Cu₂InAlO₄ [C2/m]
functional: GGA-PBEsol
mean electron effective mass: 0.53 electron masses

(112̄0) hexagonal WN surface [P6̄m2], 7.1 Å thick film
functional: PW91
density of states within about 0.2 eV of the Fermi level: 0.606 states/eV per atom

Al₂GaPAs₂ [Imm2]
functional: GGA-PBEsol
lattice constant a: 3.963 Å
lattice constant b: 3.964 Å
lattice constant c: 16.78 Å
density: 3.835 g/cm³
mean distance to the nearest neighbour: 2.416 Å
shortest distance between two atoms: 2.386 Å

(110) CoNiSi₂ surface [Pmm2], 4.3 Å thick film
functional: GGA-PBE
net magnetic moment: 0.00 μB per atom

InGaSe₂ [P3m1]
functional: HSE06@PBE
calculated smallest direct gap: 0.991 eV

(0001) beta-Ge₃N₄ surface, 4.6 Å thick film
functional: PBE+D3(BJ)
ionization potential: 6.08 eV

wurtzite AlN, iron incorporated on the aluminum sublattice, doped at 1 in 18, biaxially strained by -0.5% in the (0001) plane
functional: GGA-PBEsol
remark: doubtful
net spin moment of the cell: 5.001 μB

RuPdGe2 [P21], (100) surface, 14.7 Å film
functional: GGA-PBE
remark: doubtful
work function: 4.36 eV

NbVN₂ [Pmm2], nickel incorporated on the vanadium sublattice, 1 of 8 replaced
functional: GGA-PBE
lattice constant a: 2.774 Å
lattice constant b: 2.879 Å
lattice constant c: 4.943 Å
mean distance from the doped site to its 6 nearest neighbours: 2.241 Å
change in volume per atom: 0.395 %

(100) Cd₄ZnS₃Se₂ surface [Imm2], 6.2 Å thick film
functional: optB86b-vdW
ionization potential: 5.94 eV

Fe₇Ni [Cmmm], neutral iron vacancy (site 4 of 4), supercell of 32 atoms
functional: GGA-PBEsol
mean outward shift of the defect site's first shell of neighbours: -0.052 Å
largest shift of a host atom: 0.062 Å

WMoSTe₃ [P3m1], antimony incorporated on the tellurium sublattice (site 1 of 3), doped with 16.7% antimony
functional: rev-vdW-DF2
lattice constant a: 3.395 Å
lattice constant c: 13.82 Å
mean distance from the doped site to its 3 nearest neighbours: 2.849 Å
change in volume per atom: -1.272 %

NbMoS₄ [Cm], nanosheet, N = 2 layers
functional: PBE+D3(BJ)
density of states within about 0.2 eV of the Fermi level: 0.490 states/eV per atom

hexagonal perovskite CsMgCl₃, neutral cesium vacancy, supercell of 30 atoms
functional: GGA-PBE
remark: doubtful: the moment doesn't fit the electron count, so bands are partly filled on this k-mesh
net spin moment of the cell: 0.749 μB
largest spin moment on one atom: 0.041 μB

MgCd₂S₂Se [P3m1], phosphorus incorporated on the sulfur sublattice (site 4 of 4), doped with 6.25% phosphorus
functional: WC
remark: doubtful: the moment doesn't fit the electron count, so bands are partly filled on this k-mesh
net spin moment of the cell: 0.796 μB
largest spin moment on one atom: 0.402 μB

K₂PtF₆ [P3̄m1], rubidium incorporated on the potassium sublattice, 1 of 12 replaced
functional: HSE03
calculated widest gap near the Fermi level: 4.370 eV
calculated gap between filled and empty levels: 4.370 eV

Sc2AlN3 [C2/c], (010) surface, 9.3 Å film
functional: RPBE
electron affinity: 2.86 eV

Pt3Zn3Ge2 [Pm], Al substituting for Zn (next to 5 Pt and 1 Zn), 1 in 12
functional: GGA-PBE
remark: doubtful: it includes the strain energy of another functional's geometry
substitution energy: -0.90 eV

YLuTa₂O₈ [P2]
functional: r²SCAN
remark: doubtful: it includes the strain energy of another functional's geometry
energy of mixing from YTaO4 and LuTaO4 in the P2/c structure: 0.658 meV/atom

B1 MgO, fluorine incorporated on the oxygen sublattice, doped with 6.25% fluorine
functional: r2SCAN0
remark: doubtful: the moment doesn't fit the electron count, so bands are partly filled on this k-mesh
calculated widest gap near the Fermi level: 6.141 eV
calculated gap between filled and empty levels: 0.000 eV
net spin moment of the cell: 0.750 μB
largest spin moment on one atom: 0.018 μB
measured: undoped MgO (rock-salt, Fm-3m): band gap 7.8 eV (approximate)

CrSiTe₃ [R3̄]
functional: LDA
largest spin moment on one atom: 3.495 μB
measured: ordered moment 2.8 μB (rhombohedral van der Waals layered, single crystal, for Cr, 2 K, isothermal magnetization)

(010) In₅NP₃As surface [Imm2], 4.1 Å thick film
functional: r²SCAN
mean distance to the nearest neighbour: 2.383 Å
distance between the film's outermost nuclei: 6.018 Å
shortest distance between two atoms: 2.060 Å

HfZrO₃Te, neutral hafnium vacancy in a sheet, supercell of 24 atoms
functional: GGA-PBEsol
height between the outermost atoms: 5.936 Å
mean outward shift of the defect site's first shell of neighbours: 0.214 Å
largest shift of a host atom: 0.274 Å

(100) TiNb surface [Cmmm], 8.2 Å thick film
functional: revPBE+SOC
work function: 3.35 eV